elpasolite Cs2LiYCl6 (Fm-3m): theory against experiment

### Lattice constant a
| source | value | notes |
|---|---|---|
| DFT (PBEsol) | 10.36 Å | calculated |
| DFT (r2SCAN) | 10.49 Å | calculated |
| hybrid DFT (HSE06) | 10.55 Å | calculated |
| DFT (PBE) | 10.61 Å | calculated |
| measured | 10.479 Å | elpasolite (cubic K2NaAlF6 type), powder X-ray diffraction |
| measured | 10.486 Å | diffraction |

### Band gap
| source | value | notes |
|---|---|---|
| GLLB-SC | 8.43 eV | calculated |
| revPBE | 5.03 eV | calculated |
| DFT (r2SCAN) | 5.46 eV | calculated |
| HSE06@PBE | 6.56 eV | calculated |
| optB88-vdW | 4.82 eV | calculated |
| PBE0 | 7.15 eV | calculated |
| hybrid DFT (HSE06) | 6.33 eV | calculated |
| DFT (PBE) | 4.94 eV | calculated |
| WC | 4.78 eV | calculated |
| DFT (PBEsol) | 4.85 eV | calculated |
| DFT (LDA) | 4.70 eV | calculated |
| DD-r2SCANH | 8.22 eV | calculated |
| RPBE | 5.07 eV | calculated |
| GW (G0W0@PBE) | 7.75 eV | calculated |
| measured | 7.5 eV | estimate from optical spectroscopy |

### Density
| source | value | notes |
|---|---|---|
| DFT (PBEsol) | 3.435 g/cm³ | calculated |
| DFT (PBE) | 3.191 g/cm³ | calculated |
| hybrid DFT (HSE06) | 3.251 g/cm³ | calculated |
| DFT (r2SCAN) | 3.3 g/cm³ | calculated |
| r2SCAN+rVV10 | 3.4 g/cm³ | calculated |
| PBE0 | 3.26 g/cm³ | calculated |
| measured | 3.31 g/cm³ | - |

### Volume
| source | value | notes |
|---|---|---|
| hybrid DFT (HSE06) | 29.34 Å³/atom | calculated |
| optB88-vdW | 28.55 Å³/atom | calculated |
| CHGNet 0.3.0 (machine-learned potential) | 29.86 Å³/atom | calculated |
| vdW-DF-C09 | 27.62 Å³/atom | calculated |
| PET-MAD-S 1.6 (machine-learned potential) | 28.89 Å³/atom | calculated |
| WC | 27.16 Å³/atom | calculated |
| MACE-MPA-0 (machine-learned potential) | 30.22 Å³/atom | calculated |
| PET-OMAD-S+D3(BJ) (machine-learned potential) | 26.34 Å³/atom | calculated |
| DFT (LDA) | 25.97 Å³/atom | calculated |
| DFT (PBEsol) | 27.77 Å³/atom | calculated |
| DFT (PBE) | 29.88 Å³/atom | calculated |
| DFT (r2SCAN) | 28.87 Å³/atom | calculated |
| PET-OMat-S (machine-learned potential) | 29.92 Å³/atom | calculated |
| PBE0 | 29.29 Å³/atom | calculated |
| measured | 28.82 Å³/atom | diffraction |